DFT results

We ran SG4 on the (11-20) face of rhombohedral CsRb$_4$I$_5$ (R-3m) (d$_{slab}$ = 5.2 Å) and found that its computed lowest direct bandgap is 3.821 eV.
We ran rev-vdW-DF2 on a 2D slab of orthorhombic AsO$_2$ (Pnma) (1 monolayer) and found that its computed lowest direct bandgap is 3.309 eV.
We ran vdW-DF-C09 on monoclinic IrPTe (P2$_1$/c) and found that its computed lowest direct bandgap is 1.043 eV.
When the (10-10) surface of Sr2CaO3 (P-3m1) (9.2 Å film) is calculated with HSE06, the computed lowest direct bandgap is 2.343 eV.
We ran HSEsol on the (100) surface of Cu2GeS2Te (Imm2) (7.8 Å film) and found that its computed lowest direct bandgap is 1.144 eV.
When the (100) face of tetragonal Hg$_3$STe$_2$ (I-4m2) (d$_{slab}$ = 6.7 Å) is calculated with N12-SX, the computed lowest direct bandgap is 1.078 eV.
When the (010) face of monoclinic Ba$_2$BiNbO$_6$ (C2/m) (d$_{slab}$ = 9.0 Å) is calculated with PBEsol, the computed lowest direct bandgap is 0.799 eV. As measured, Ba2BiNbO6 (double perovskite, R-3) has a smallest direct gap of 3.24 eV (film, UV-vis transmission and reflection).
We ran HSEsol on cotunnite (PbCl$_2$) and found that its computed lowest direct bandgap is 3.936 eV. When PbCl2 (Pnma) is measured, the band gap is 4.86 eV (orthorhombic, 5 K, from n=1 and n=2 excitons, assumed hydrogenic, exciton series).
We ran HSE06 on the (001) face of monoclinic ZrTiO$_4$ (P2$_1$) (d$_{slab}$ = 15.3 Å) and found that its computed lowest direct bandgap is 3.422 eV. Measurements on bulk ZrTiO4 (alloy, Pbcn) find a band gap of 3.65 eV (diffuse reflectance at room temperature).
When the (100) face of tetragonal HfGeO$_4$ (P-42$_1$m) (d$_{slab}$ = 4.6 Å) is calculated with LDA, the computed lowest direct bandgap is 2.755 eV.
We ran HSE06 on the (100) face of orthorhombic Cd$_4$HgSeTe$_4$ (Imm2) (d$_{slab}$ = 9.1 Å) and found that its computed lowest direct bandgap is 1.959 eV.
When the (10-10) face of trigonal Rb$_2$Sb$_2$Al$_2$O$_7$ (P-3m1) (d$_{slab}$ = 14.8 Å) is calculated with PBEsol+D3(BJ) (remark: doubtful: the gap is so narrow that the bands may be crossed or inverted), the computed lowest direct bandgap is 0.167 eV.
When the (010) face of monoclinic Mo$_2$N$_3$ (Cm) (d$_{slab}$ = 8.5 Å) is calculated with HISS, the computed lowest direct bandgap is 0.922 eV.
When the (110) face of monoclinic LiBaGaP$_2$ (C2/m) (d$_{slab}$ = 7.6 Å) is calculated with PBEsol, the computed lowest direct bandgap is 1.075 eV.
We ran HISS on the (010) face of monoclinic ScBi$_2$AlO$_6$ (P2$_1$/c) (d$_{slab}$ = 11.2 Å) and found that its computed lowest direct bandgap is 4.037 eV.
When the (001) face of monoclinic InGa$_2$AlO$_6$ (C2/c) (d$_{slab}$ = 10.4 Å) is calculated with r2SCAN+rVV10, the computed lowest direct bandgap is 2.203 eV.